{"compound": "clausthalite (lead selenide)", "method": "DFT (PBE)", "Poisson's ratio (Voigt–Reuss–Hill average)": 0.256, "aggregate compressional wave velocity VP [km/s]": 3.246, "aggregate shear-wave velocity VS [km/s]": 1.860, "elastic-constant Debye temperature TD [K]": 197.8, "measured": "Poisson's ratio = 0.29 (300 K, from measured sound speeds, ultrasonic pulse-echo), longitudinal speed of sound = 3200 m/s (300 K, ultrasonic pulse-echo), transverse speed of sound = 1750 m/s (300 K, ultrasonic pulse-echo), Debye temperature = 138 K (200 K, calorimetric)"}
{"compound": "rock-salt VN", "space_group": "Fm-3m", "method": "DFT (PBEsol)", "Poisson's ratio (Voigt–Reuss–Hill average)": 0.280, "aggregate compressional wave velocity VP [km/s]": 9.564, "aggregate shear-wave velocity VS [km/s]": 5.291, "elastic-constant Debye temperature TD [K]": 861.2, "measured": "Debye temperature = 527 K (NaCl type, 298 K, diffraction, X-ray Debye-Waller factors); VN (Fm-3m): Poisson's ratio = 0.256 (film, VRH average of measured elastic constants)"}
{"compound": "Si7C", "space_group": "P-43m", "method": "DFT (PBEsol)", "Poisson's ratio (Voigt–Reuss–Hill average)": 0.238, "hardness (Vickers, empirical estimate) [GPa]": 10.58, "aggregate compressional wave velocity VP [km/s]": 8.991, "aggregate shear-wave velocity VS [km/s]": 5.274, "elastic-constant Debye temperature TD [K]": 674.4}
{"compound": "B1 barium sulfide", "method": "DFT (PBEsol)", "Poisson's ratio (Voigt–Reuss–Hill average)": 0.265, "aggregate compressional wave velocity VP [km/s]": 4.280, "aggregate shear-wave velocity VS [km/s]": 2.422, "elastic-constant Debye temperature TD [K]": 253.2}
{"compound": "cubic TiPtSi", "space_group": "F-43m, cubic", "system": "using the TiNiSi cell parameters", "method": "DFT (PBE)", "Poisson's ratio (Voigt–Reuss–Hill average)": 0.387, "aggregate compressional wave velocity VP [km/s]": 6.518, "aggregate shear-wave velocity VS [km/s]": 2.797, "elastic-constant Debye temperature TD [K]": 386.7}
{"compound": "B2 cesium auride", "method": "r²SCAN+rVV10", "Poisson's ratio (Voigt–Reuss–Hill average)": 0.269, "aggregate compressional wave velocity VP [km/s]": 1.987, "aggregate shear-wave velocity VS [km/s]": 1.117, "elastic-constant Debye temperature TD [K]": 110.8, "measured": "Debye temperature = 72 K (CsCl type, from Moessbauer data, at 1 bar, Au-197 Moessbauer)"}
{"compound": "CsCl-type CsBr", "space_group": "Pm-3m", "method": "DFT (PBEsol)", "Poisson's ratio (Voigt–Reuss–Hill average)": 0.250, "aggregate compressional wave velocity VP [km/s]": 2.484, "aggregate shear-wave velocity VS [km/s]": 1.434, "elastic-constant Debye temperature TD [K]": 140.6, "measured": "Poisson's ratio = 0.27 (isotropic value compiled from measured elastic data), longitudinal speed of sound = 2.464 km/s (CsCl structure, polycrystal, derived from elastic constants and density, VRH average), transverse speed of sound = 1.408 km/s (CsCl type, single crystal, 298 K, Hill average of single-crystal constants, ultrasonic pulse), Debye temperature = 118 K (CsCl type, 298 K, diffraction, X-ray Debye-Waller factors)"}
{"compound": "Cu3Au-type Au3Pd", "method": "DFT (PBEsol)", "Poisson's ratio (Voigt–Reuss–Hill average)": 0.424, "aggregate compressional wave velocity VP [km/s]": 3.527, "aggregate shear-wave velocity VS [km/s]": 1.279, "elastic-constant Debye temperature TD [K]": 169.6}
{"compound": "cubic barium zirconate", "system": "initial space group Amm2", "method": "rigid-ion Morse (force field)", "Poisson's ratio (Voigt–Reuss–Hill average)": 0.258, "aggregate compressional wave velocity VP [km/s]": 7.170, "aggregate shear-wave velocity VS [km/s]": 4.096, "elastic-constant Debye temperature TD [K]": 552.2, "measured": "Poisson's ratio = 0.237 (polycrystal, 96% dense, 298 K), Debye temperature = 544 K (from elastic constants, ultrasonic pulse echo)"}
{"compound": "cubic magnesium oxide", "space_group": "F-43m, cubic", "method": "r²SCAN+D4", "Poisson's ratio (Voigt–Reuss–Hill average)": 0.324, "aggregate compressional wave velocity VP [km/s]": 8.383, "aggregate shear-wave velocity VS [km/s]": 4.276, "elastic-constant Debye temperature TD [K]": 627.3, "measured": "MgO (Fm-3m): Poisson's ratio = 0.18 (295 K, Voigt-Reuss-Hill average of measured elastic constants), Debye temperature = 942 K (298 K, from elastic constants, sound velocities); MgO (periclase, Fm-3m): transverse speed of sound = 6.01 km/s (298 K, isotropic average from elastic moduli); MgO (rock salt, Fm-3m): longitudinal speed of sound = 9.71 km/s (polycrystal)"}
{"compound": "B1 titanium carbide", "method": "DFT-LDA", "Poisson's ratio (Voigt–Reuss–Hill average)": 0.217, "aggregate compressional wave velocity VP [km/s]": 10.44, "aggregate shear-wave velocity VS [km/s]": 6.280, "elastic-constant Debye temperature TD [K]": 971.6, "measured": "Poisson's ratio = 0.184, longitudinal speed of sound = 10.03 km/s (298 K), transverse speed of sound = 6.1 km/s (ceramic, 96% dense, pulse-echo ultrasonic), Debye temperature = 940 K (from elastic constants, per gram-atom basis, average or preferred value)"}
{"compound": "K2ReI6", "space_group": "Fm-3m", "method": "r2SCAN meta-GGA", "remark": "not the ground state", "Poisson's ratio (Voigt–Reuss–Hill average)": 0.302, "aggregate compressional wave velocity VP [km/s]": 2.072, "aggregate shear-wave velocity VS [km/s]": 1.105, "elastic-constant Debye temperature TD [K]": 106.6}